In2AlN3 in P-3m1, +1.5% shear strain between [0001] and [11-20] / PET-OMAD-S+D3(BJ) (machine-learned potential) / strain energy Es: 0.950 meV/atom / shear stress: 1.853 GPa
full-Heusler ScPt2Sn / DFT (r2SCAN) / theoretical electronic band gap: 0.00 eV
rock-salt NbC, (001) plane strained biaxially by +1% / MEAM (force field) / strain energy Es: 4.149 meV/atom / average in-plane stress (tensile positive): 5.491 GPa
alpha-NiS in P6_3/mmc, 15 GPa / DFT (PBEsol) / volume: 11.8 Å³ per atom [measured: NiS (P63/mmc) at ambient pressure: volume = 13.71 Å³/atom (300 K, diffraction)]
wakefieldite (YVO4) / DFT (PBEsol) / theoretical electronic band gap: 2.88 eV [measured: band gap = 3.78 eV (optical absorption)]
ordered W0.5Mo0.5GeSi in P4/mmm / MACE-MPA-0 (machine-learned potential) / formation enthalpy: -0.20 eV per atom
rock-salt YS / DFT (PBE) / elastic modulus C44: 22.96 GPa / Poisson's ratio (Hill): 0.300 / longitudinal acoustic velocity (polycrystalline average): 5.666 km/s / polycrystalline shear wave velocity: 3.028 km/s / Debye characteristic temperature from elastic data: 364.3 K [measured: C44 = 30 GPa, Poisson's ratio = 0.284 (NaCl type, polycrystal), longitudinal speed of sound = 5.794 km/s (single crystal, isotropic average of ultrasonic single-crystal elastic constants), transverse speed of sound = 3.18 km/s (from the elastic constants, on a single crystal), Debye temperature = 370 K (from elastic constants, calculated from measured sound velocities, sound velocity)]
CaMg2As2 in P-3m1, 2 GPa / LAK / volume: 22.8 Å³ per atom [measured: CaMg2As2 (P-3m1) at ambient pressure: volume = 23.26 Å³/atom (diffraction)]
Ag2CuIn in P-6m2 / PET-OMAD-S (machine-learned potential) (remark: without LO-TO splitting) / ω_max(Γ): 209 1/cm
wurtzite ZnO in P63mc, +1.6% biaxial strain in the (0001) plane / WC / directionally averaged hole effective mass (harmonic mean): 0.451 m₀ / strain energy Es: 3.455 meV/atom / average in-plane stress (tensile positive): 2.879 GPa [measured: unstrained ZnO (wurtzite, P63mc): hole mass = 0.59 m_e]
rock-salt BaS in Fm-3m, +2.4% biaxial strain parallel to (001), zero out-of-plane strain / PBE+D3(BJ) / strain energy Es: 12.95 meV/atom / average in-plane stress (tensile positive): 2.480 GPa
L12 Pt3In in Pm-3m / DFT (r2SCAN) / EPC constant λ: 0.431 / electronic mean free path at T = 300 K: 5.662 nm